DFT results

Task: estimate the rev-vdW-DF2 result for Cr2OTeCl2 (space group Pmm2, orthorhombic) (keeping the Cr2OTeBr2 lattice).
Answer: total magnetic moment per atom 1.09 Bohr magnetons per atom

Task: estimate the GGA-PBE result for MnZrO3 (space group R-3, rhombohedral) (under uniaxial strain of -0.8% in the [1-100] direction).
Answer: total magnetic moment per atom 0.00 Bohr magnetons per atom

Q: What does PBE+D3(BJ) give for VMoS2Se2 (space group P-6m2, hexagonal) (1.5 GPa)?
A: The total magnetic moment per atom is 0.14 Bohr magnetons per atom.

Q: What does GGA-PBEsol give for Heusler MnRu2Si (space group Fm-3m, cubic) (remark: not the ground state)?
A: The total magnetic moment per atom is 0.75 Bohr magnetons per atom.

Task: estimate the WC result for CaIrO3-type NaCoF3.
Answer: total magnetic moment per atom 0.60 Bohr magnetons per atom

Q: What does GGA-PBEsol give for MnFePt6 (space group P4/mmm, tetragonal)?
A: The total magnetic moment per atom is 1.10 Bohr magnetons per atom.

Q: What does GGA-PBE give for HfVSe4 (space group P-3m1, trigonal) ((0001)-plane biaxial strain: -1%)?
A: The total magnetic moment per atom is 0.18 Bohr magnetons per atom.

Task: estimate the PBE+U result for Eu4Sc7Ru4 (space group Fm-3m, cubic).
Answer: total magnetic moment per atom 1.91 Bohr magnetons per atom

Task: estimate the PBEsol+U result for an isolated sheet of NiO8Cl2.
Answer: total magnetic moment per atom 0.18 Bohr magnetons per atom

Task: estimate the GGA-PBE result for ScCrH2 (space group Pmmm, orthorhombic) (under uniaxial strain of +1% in the [001] direction).
Answer: total magnetic moment per atom 0.55 Bohr magnetons per atom

Task: estimate the GGA-PBEsol result for Y3TiO6 (space group P-62m, hexagonal) (+2.25% equibiaxial strain in (0001), other strain components zero).
Answer: total magnetic moment per atom 0.08 Bohr magnetons per atom

Q: What does GGA-PBEsol give for cubic nickel rhodite (remark: not the ground state)?
A: The total magnetic moment per atom is 0.00 Bohr magnetons per atom.

Q: What does AM05 give for CoTiF6 (space group Fm-3m, cubic) (remark: not the ground state)?
A: The total magnetic moment per atom is 0.38 Bohr magnetons per atom.

Q: What does PBE+U give for PbFeBO4 (space group Pnma, orthorhombic)?
A: The total magnetic moment per atom is 0.00 Bohr magnetons per atom.

Task: estimate the PBE+U result for NaVO2 (space group R-3m) (+3% biaxial strain in the (001) plane, other dimensions held) (remark: not the ground state).
Answer: total magnetic moment per atom 0.50 Bohr magnetons per atom

Q: What does GGA-PBEsol give for Ba2RuPbO6 (space group P4/mmm, tetragonal)?
A: The total magnetic moment per atom is 0.28 Bohr magnetons per atom.

Q: What does DFT-LDA give for cattierite (cobalt disulfide)?
A: The total magnetic moment per atom is 0.00 Bohr magnetons per atom.
When it is measured, the saturation moment per atom is 0.3 μB (cubic pyrite).

Q: What does GGA-PBE give for Mn2Ag4GaSi (space group R-3m, rhombohedral)?
A: The total magnetic moment per atom is 1.02 Bohr magnetons per atom.

Q: What does GGA-PBE give for hexagonal MnNiGe (space group P63/mmc) (-1.5% uniaxial strain along [1-100])?
A: The total magnetic moment per atom is 0.98 Bohr magnetons per atom.

Task: estimate the PW91 result for La2MnCoSi2 (space group P-4m2) (+2% biaxial strain in the (001) plane, other dimensions held).
Answer: total magnetic moment per atom 0.15 Bohr magnetons per atom

Q: What does r2SCAN meta-GGA give for LiCrAsO4 (space group Pnma, orthorhombic)?
A: The total magnetic moment per atom is 0.00 Bohr magnetons per atom.

Q: What does GGA-PBE give for BaCrSb2 (space group I4/mmm, tetragonal) (under uniaxial strain of +1.2% in the [100] direction)?
A: The total magnetic moment per atom is 0.00 Bohr magnetons per atom.

Task: estimate the GGA-PBE result for Ba2LaIrO6 (space group R-3).
Answer: total magnetic moment per atom 0.20 Bohr magnetons per atom

Task: estimate the GGA-PBE result for spinel mercury chromium sulfide (under uniaxial strain of +0.5% in the [001] direction).
Answer: total magnetic moment per atom 0.86 Bohr magnetons per atom
As measured, unstrained HgCr2S4 (spinel, Fd-3m) has a saturation moment per atom of 0.757 μB (4 K).

Task: estimate the LAK result for iron(III) tantalate (FeTaO4) (space group C2/m, monoclinic).
Answer: total magnetic moment per atom 0.83 Bohr magnetons per atom

Task: estimate the r2SCAN meta-GGA result for Li4Fe3CoO8 (space group R-3m, rhombohedral).
Answer: total magnetic moment per atom 0.94 Bohr magnetons per atom

Q: What does GGA-PBEsol give for MnCuF4 (space group Cmmm, orthorhombic)?
A: The total magnetic moment per atom is 0.67 Bohr magnetons per atom.

Q: What does r2SCAN meta-GGA give for TiMnGa2 (space group Cmmm, orthorhombic) ((001)-plane biaxial strain: +2.25%)?
A: The total magnetic moment per atom is 0.73 Bohr magnetons per atom.

Q: What does GGA-PBEsol give for an isolated sheet of MnBiSbS4?
A: The total magnetic moment per atom is 0.71 Bohr magnetons per atom.

Q: What does PBE+U give for Na3Li2VO4 (space group Pmn21)?
A: The total magnetic moment per atom is 0.20 Bohr magnetons per atom.

Q: What does r2SCAN meta-GGA give for Mn3O2F4 (space group P42/mnm, tetragonal)?
A: The total magnetic moment per atom is 1.44 Bohr magnetons per atom.

Q: What does GGA-PBE give for Fe4N (space group Pm-3m) (+1% uniaxial strain along [001], other dimensions held)?
A: The total magnetic moment per atom is 2.04 Bohr magnetons per atom.
Measurements on unstrained Fe4N (Pm-3m) find a saturation moment per atom of 1.8 μB (approximate, magnetometer).